PBEsol run on Al3 Nb1 Ni2 (P4/mmm), V_Al^{×} defect (8-fold site), 24-atom supercell, referenced to the pure elements finished: E_form = 2.99 eV
LDA run on Al1 In1 Se2 (Cc) finished: computed energy gap = 0.62 eV
PBEsol+DMFT run on CrFe3Co8 (Cm) finished: largest local d moment surviving at long times in the paramagnet = 1.085 Bohr magnetons, largest instantaneous d-electron local moment = 2.107 Bohr magnetons, quasi-particle mass in units of the bare band mass = 1.911
PBEsol run on Ca6AuSb2, (10-10) film, about 14 Å thick (on the ordered crystal's own axes), with Sr for the outermost Ca finished: computed energy gap = 0.00 eV
LDA run on CaZn2Si2 (I4/mmm), (100) surface, 4.2 Å film finished: electron work function = 3.72 eV
HSE06+D3 run on S3 Sb6 Se2 Te4 (Cm) finished: mean interlayer d-spacing = 10.00 Å
PBEsol run on C1 Mg1 Y3 (Pm-3m), V_Mg^{×} defect, 40-atom supercell, referenced to the pure elements finished: E_form = 1.51 eV
r²SCAN run on Ge (P43212), Rh_Ge defect (site 2 of 2), sublattice concentration 1/24 (remark: doubtful: it includes the strain energy of another functional's geometry) finished: energy of substitution = 1.23 eV
TM run on Al4 Cu1 Pd2 (P4/mmm), In_Al defect, sublattice concentration 1/16 (remark: doubtful: it includes the strain energy of another functional's geometry) finished: energy of substitution = 0.62 eV
PBEsol run on Sr1 Te1 (P63/mmc), (11-20) slab, film thickness 11.5 Å finished: EA = 2.82 eV; vs experiment: Sr1 Te1 (Fm-3m): electron affinity 2.4 eV (temperature dependence of conductivity and thermionic emission)
r²SCAN run on Sc2GeTe4 (P-1), (001) surface, 6.4 Å film finished: surface energy = 0.58 J/m²
LDA run on S4 Se4 Sn3 Ti1 (C2), Cu_i^{×} defect, 24-atom supercell, referenced to the pure elements (remark: doubtful: it includes the strain energy of another functional's geometry) finished: E_form = -0.93 eV